formula	space group	system	lab value	theory	remark	result
Y2Fe2CSi2	C2/m	-	-	PBEsol	-	D(E) averaged from about 0.4 eV below to about 0.4 eV above EF 0.483 states/eV per atom
MoVS4	C2/m	freestanding sheet, 2L	-	rev-vdW-DF2	-	calculated band gap 0.00 eV
FeAl(001) surface	Imma	thickness t = 16.3 Å	-	HSE06	doubtful: the cells may be in different spin or electronic states, so their differences needn't come from the stated change	WF 4.36 eV
AuCu2Zn	Pmm2	indium-on-zinc substitution (InZn), substitution level 1/8	-	PET-OMat-S (machine-learned potential)	-	energy of substitution 0.47 eV
LaZrCu	Cmcm	(001) surface, 4.9 Å film	-	r2SCAN	-	WF 3.08 eV
Mo2Ga2C	P6_3/mmc	-	a = 3.033, c = 18.081 Å	r2SCAN	-	lattice constant a 3.040 Å; unit-cell parameter c 18.01 Å
FrK2As(110) surface	Fm-3m	thickness t = 11.7 Å	-	PBEsol	-	surface energy σ 0.23 J m⁻²
Ti5WRu4	P4/mmm	-	-	r2SCAN	-	lattice constant a 3.072 Å; unit-cell parameter c 15.60 Å
Mo2SeTe3	Pm	sheet, 3 layers	-	HSE06+D3(BJ)	-	D(E) averaged from about 0.2 eV below to about 0.2 eV above EF 0.137 states/eV per atom
Ni2Ge	P63/mmc	-	-	LDA	-	D(E) averaged from about 0.4 eV below to about 0.4 eV above EF 0.537 states/eV per atom
CrPt5(110) surface	P4/mmm	thickness t = 3.8 Å	-	r2SCAN	doubtful	surface energy σ 2.08 J m⁻²
V2NiSi2(001) surface	C2/m	thickness t = 7.6 Å	-	HSE06	-	WF 4.19 eV